Computed values

Within PBEsol, Cu₈S₅Se₃ [P3m1] is found to have an average volume per atom of 17.9 Å³/atom.
Within rigid-ion Morse (force field), TiSi3O8 [P3] is found to have an average volume per atom of 17.9 Å³/atom.
Within SevenNet-0 (machine-learned potential), sillimanite (Al₂SiO₅) [Pnma] is found to have an average volume per atom of 10.7 Å³/atom. In the lab, it shows a volume of 10.37 Å³/atom (diffraction).
TiO2 [Fd-3m] (-1.6% uniaxial strain along [001]) was studied in PBE, where its average volume per atom equals 24.7 Å³/atom. In experiments on unstrained TiO2 (P42/mnm), the volume is 10.41 Å³/atom (diffraction).
Ta [Im-3m] (under an applied pressure of 4 GPa) was studied in EAM (force field), where its average volume per atom equals 17.7 Å³/atom. Experimentally, Ta (Im-3m) at ambient pressure has a volume of 18.06 Å³/atom (diffraction).
KScFe₂O₄ [P4/mmm] was studied in PBE, where its average volume per atom equals 12.9 Å³/atom.
Within CHGNet 0.3.0 (machine-learned potential), Mn₂SeSO₈ [Amm2] (under biaxial strain of +1% in the (001) plane) is found to have an average volume per atom of 13.4 Å³/atom.
Within EAM (force field), ZrTiCu₂ [P4mm] is found to have an average volume per atom of 15.3 Å³/atom.
Within PBE, Te₂MoO₉ [Cmmm] is found to have an average volume per atom of 15.0 Å³/atom.
Within MACE-MPA-0 (machine-learned potential), LuYTa₂O₈ [P2] is found to have an average volume per atom of 12.6 Å³/atom.
WB4 [Immm] (-1.5% biaxial strain in the (001) plane) was studied in MACE-MPA-0 (machine-learned potential), where its average volume per atom equals 8.5 Å³/atom. In experiments on unstrained WB4 (P63/mmc), the volume is 7.42 Å³/atom (diffraction).
Cd2Si2P3I3 [Cm] (at 2 GPa) was studied in LDA, where its average volume per atom equals 22.4 Å³/atom.
Within PBE+D3(BJ), GaAlP₂ [P-4m2] is found to have an average volume per atom of 20.5 Å³/atom.
Within SevenNet-l3i5 (machine-learned potential), Ta2NbWMo2 [Cmm2] (+0.5% biaxial strain in the (100) plane) is found to have an average volume per atom of 17.1 Å³/atom.
LiMnF₄ [I4₁/amd] was studied in MACE-MPA-0 (machine-learned potential) (remark: not the ground state), where its average volume per atom equals 12.0 Å³/atom.
Ru₃Pt [Imm2] (under biaxial strain of +1.5% in the (001) plane) was studied in PET-OMAD-S (machine-learned potential), where its average volume per atom equals 14.0 Å³/atom.